First-principles data

Mn₂CrB₆ (space group P6/mmm, No. 191); MS-PBEl; N(E) within ~0.2 eV of E_F: 0.358 states/eV per atom; spin polarisation in the vicinity of the Fermi level: -8.86 %; largest single-site spin moment (m_max): 1.911 μ_B
monoclinic AgCNS, -1.5% uniaxial deformation along [100]; GGA-PBEsol (remark: doubtful: it relaxed to a cell whose proportions differ from the given one's by over 8%); theoretical electronic band gap: 2.17 eV [experiment: AgCNS (C2/c): band gap = 3.4 eV (powder, nanostructure, diffuse reflectance)]
Ti₂WC₂ (space group P4/mbm, No. 127); r2SCAN meta-GGA; formation energy per atom: -0.46 eV per atom
LiLa2RuO6 (space group P21/c); optB88-vdW; magnetization M: 0.30 μ_B/atom
InGaAl₅N₇ (space group R3m, No. 160); r2SCAN meta-GGA; mean atomic volume: 11.2 Å^3/atom
SnGeSeTe (space group Pmmm, No. 47), under 2 GPa; r2SCAN meta-GGA; longest Sn bond length in the first coordination shell: 2.973 angstrom; volumetric strain: -3.432 %
Re₂Sn₂S₇Se (space group P3m1, No. 156); DFT-LDA; N(E) within ~0.4 eV of E_F: 0.568 states/eV per atom; spin polarisation in the vicinity of the Fermi level: 10.44 %; largest single-site spin moment (m_max): 0.636 μ_B
TiIrCuIn (space group F4̄3m, No. 216), under biaxial strain of -0.8% in the (111) plane; r2SCAN meta-GGA; mean atomic volume: 15.4 Å^3/atom
Cu2CdSnTe4 (space group I-42m), +1.5% uniaxial strain along [100]; HSE06 hybrid DFT; theoretical minimum direct band gap: 0.633 eV
CO₂ (space group Pnma, No. 62); rVV10; mean atomic volume: 14.0 Å^3/atom [experiment: CO2 (Pa-3): volume = 14.82 Å³/atom (150 K, diffraction)]
In₃Ga₃PSb₅ (space group Pm, No. 6), +1.6% uniaxial deformation along [001]; r2SCAN meta-GGA; longest Ga bond length in the first coordination shell: 2.697 angstrom; average transverse strain: -0.295 %
ordered ScSe₀.₂S₀.₈ (space group Immm, No. 71), -0.5% uniaxial deformation along [100]; GGA-PBEsol; N(E) within ~0.2 eV of E_F: 0.530 states/eV per atom; E(ε) − E(0): 0.159 meV atom⁻¹; uniaxial stress σ (positive in tension): -0.521 GPa